Computed values

| Crystal | Symmetry | Case | measured | Functional | Remark | Result |
|---|---|---|---|---|---|---|
| Ga$_{2}$AlIn$_{3}$S$_{6}$ | - | isolated sheet | - | PBEsol | doubtful | electron affinity 4.47 eV |
| B2 AlCo(110) surface | Pm-3m | 8.1 Å film | - | PBEsol | doubtful: it includes the strain energy of another functional's geometry | surface energy 2.46 J/m² |
| CuAu-ordered Ga$_{2}$PAs | - | point defect S$_\text{P}$, 1 in 8 | undoped Ga2PAs (alloy, F-43m): band gap = 2.0 eV (300 K) | PBE+D3 | - | computed widest gap near the Fermi level 0.708 eV; computed gap between filled and empty levels 0.000 eV |
| α-Ga$_{2}$O$_{3}$(0001) surface | R-3c | 9.0 Å film | bulk Ga2O3 (α, corundum, R-3c): band gap = 5.1 eV | HSE06@PBE | - | computed band gap 4.63 eV |
| L12 ZnPt3 | Pm-3m | (111) surface, 6.8 Å film | - | RPBE | - | density of states within about 0.2 eV of the Fermi level 0.991 states/eV per atom |
| zinc blende AlN(110) surface | - | 7.8 Å film | AlN (P63mc): ionisation energy = 9.5 eV (air-exposed epitaxial film, unchanged after sputter and anneal, synchrotron ARUPS) | PBEsol | - | ionization potential 5.53 eV |
| PtHfSSe$_{3}$ | Pm | neutral point defect V$_\text{Hf}$, 24-atom cell, from the pure elements | - | SevenNet-0 (machine-learned potential) | doubtful: it includes the strain energy of another functional's geometry | defect formation energy 5.30 eV |
| LiNbO3-type FeScO$_{3}$ | - | neutral point defect Fe$_\text{Sc}$, 40-atom cell, from the pure elements | - | PBE | - | defect formation energy 5.76 eV |
| BiSbSeTe$_{2}$ | R3m | isolated sheet, 1 layer | - | HSE06@PBE | - | computed smallest direct gap 1.436 eV |
| hcp Ni(10-10) surface | P6$_{3}$/mmc | 8.5 Å film | - | PBEsol | - | density of states within about 0.2 eV of the Fermi level 1.754 states/eV per atom; spin polarisation near the Fermi level -80.18 %; largest spin moment on one atom 0.738 μB |
| perovskite SnSrO$_{3}$(001) surface | Pnma | 5.8 Å film | bulk SnSrO3 (Pnma): band gap = 3.93 eV | PBEsol+D3(BJ) | - | computed band gap 1.91 eV |
| InLiTe$_{2}$(11-20) surface | P3m1 | 4.5 Å film | - | HSE06+D3(BJ) | - | ionization potential 6.37 eV |
| VTiO$_{4}$(100) surface | P-42$_{1}$m | 6.8 Å film | - | PBEsol | - | work function 5.38 eV |
| Bi$_{2}$Te$_{2}$Se | - | neutral point defect Bi$_\text{Te}$ in a sheet, under -1% of biaxial strain in its plane, 35-atom cell | - | LDA | doubtful: the moment doesn't fit the electron count, so bands are partly filled on this k-mesh | net spin moment of the cell 0.866 μB; largest spin moment on one atom 0.182 μB |
| cinnabar-type HgTe | - | point defect Cl$_\text{Te}$, 1 in 12 | - | PBEsol | - | lattice constant a 4.436 Å; lattice constant c 10.30 Å; mean distance from the doped site to its 4 nearest neighbours 3.054 Å; change in volume per atom -1.428 % |
| Ti$_{3}$CN$_{2}$(001) surface | I4/mmm | 12.7 Å film | - | RPBE | - | density of states within about 0.2 eV of the Fermi level 0.360 states/eV per atom |